- Cs2GeSnCl6 (P4/mmm, #123): HSE06@PBE calculated energy gap 0.78 eV
- ZrHfS3Se (P3m1, #156): PBE+D3(BJ) calculated density 5.520 g/cm³, mean distance to the closest neighbouring atom 2.568 Å, cell length a 3.644 Å, unit-cell parameter c 11.63 Å, average distance from the Hf site to its 6 nearest neighbors 2.599 Å
- B3 AlAs, +2.4% axial strain in the [001] direction: DFT-LDA V/N 22.6 Å³/atom [measured: unstrained AlAs (F-43m): volume = 22.67 Å³/atom (diffraction)]
- tin magnesium zinc oxide Sn6MgZnO8, 2D sheet, ε_biax = +2% in plane: r²SCAN (remark: doubtful) ionization potential (IP) 4.97 eV
- Pb2SSe (P4/mmm), -1% uniaxial strain along [001]: LAK total energy per atom referenced to zero strain 1.084 meV atom⁻¹, uniaxial stress (tension positive) -1.165 GPa
- sodium yttrium fluoride NaYF4 (R-3m, #166): PET-MAD-S 1.6 (machine-learned potential) V/N 13.8 Å³/atom
- Li (Fm-3m), +1% biaxial strain in the (111) plane: MS2 density of states within about 0.2 eV of the Fermi energy 0.478 states/eV per atom, average Fermi velocity 8.219 10⁵ m/s, total energy per atom referenced to zero strain 0.495 meV atom⁻¹, ⟨σ_∥⟩ (tension positive) 0.334 GPa
- NbNi9Al2 intermetallic (P4/mmm, #123), +1.5% axial strain in the [100] direction: optB88-vdW V/N 11.8 Å³/atom
- magnesium mercury sulfide MgHgS2 (R3m, #160), -2.4% axial strain in the [11-20] direction: PET-MAD-S 1.6 (machine-learned potential) (remark: without LO-TO splitting) highest optical phonon frequency at Γ 334 cm⁻¹
- palladium cobalt boride PdCoB2 (Pmn2_1, #31): PET-OMat-S (machine-learned potential) lowest optical phonon frequency at Γ (imaginary shown as negative) 132.0 cm⁻¹
- D03 Cr3Al: GGA-PBE (remark: doubtful) V/N 12.9 Å³/atom
- CdCl2-type NiCl2: DFT-LDA V/N 18.1 Å³/atom [measured: volume = 20.31 Å³/atom (diffraction)]